crystal, space group, theory, remark, result, experiment
Ir, P63/mmc, DFT (r2SCAN), -, "electrons per atom (filled shells, Ir 5d) 7.8; band centre from the Fermi level (filled shells, Ir 5d) -4.05 eV", -
Ca2MnO4, Pbam, r2SCAN+U, -, calculated least direct gap 2.14 eV, -
FeTaO4, Pnc2, r2SCAN+U, -, log moment slope with log volume 0.07; hydrostatic bulk modulus 207 GPa, -
Sc2S3, R-3, DFT (r2SCAN), -, nearest neighbours (Sc–S) 2.54 Å, -
CoNi, P4/nmm, DFT (r2SCAN), -, site moments (Co) 1.97 μB; site moments (Ni) 0.76 μB, "CoNi (alloy, Fm-3m): ordered moment = 1.8 μB (for Co, neutron diffuse scattering); CoNi (Fm-3m): ordered moment = 0.6 μB (for Ni, neutron diffraction)"
C12H14N4NiO6, P-1, r2SCAN+rVV10, -, elastic constant (C11) 44.1 GPa; elastic constant (C12) 16.6 GPa; elastic constant (C13) 19.3 GPa; elastic constant (C22) 22.4 GPa; elastic constant (C23) 12.5 GPa; elastic constant (C33) 41.0 GPa, -
Ca2Pt4GaSi3, P-4m2, DFT (r2SCAN), -, resistivity times mean free path along worst axis 38.9 ×10⁻¹⁶ Ω m², -
C15H10BrHgI2N3O, P21/m, r2SCAN+rVV10, -, mean Bader basin volume (Hg) 26.3 Å³; mean Bader basin volume (C) 9.5 Å³; mean Bader basin volume (O) 19.7 Å³; mean Bader basin volume (N) 13.9 Å³; mean Bader basin volume (H) 6.1 Å³; mean Bader basin volume (I) 46.9 Å³, -
Na3Er2TmTe6, C2/m, r2SCAN+rVV10 shifted to the HSE06 gap, 4f levels left out, calculated onset above band gap 1.17 eV; onset of direct absorption at 10 per μm 3.07 eV; direct absorption at 589 nm 0.00 per μm; efficiency of an ideal solar cell 0.5 μm thick by direct absorption 2.6 %, -
Nb6RuIr, Pm-3, DFT (r2SCAN), -, states at the Fermi level per eV per atom of its element (Nb 4d) 0.49; states at the Fermi level per eV per atom of its element (Ru 4d) 0.39; states at the Fermi level per eV per atom of its element (Ir 5d) 0.32, -
Ca5Ag2Si2, Cmce, DFT (r2SCAN), -, formation energy -0.39 eV per atom, -
La4As2Cl3, P-3m1, r2SCAN+rVV10, -, states at the Fermi level 0.47 per eV per atom, -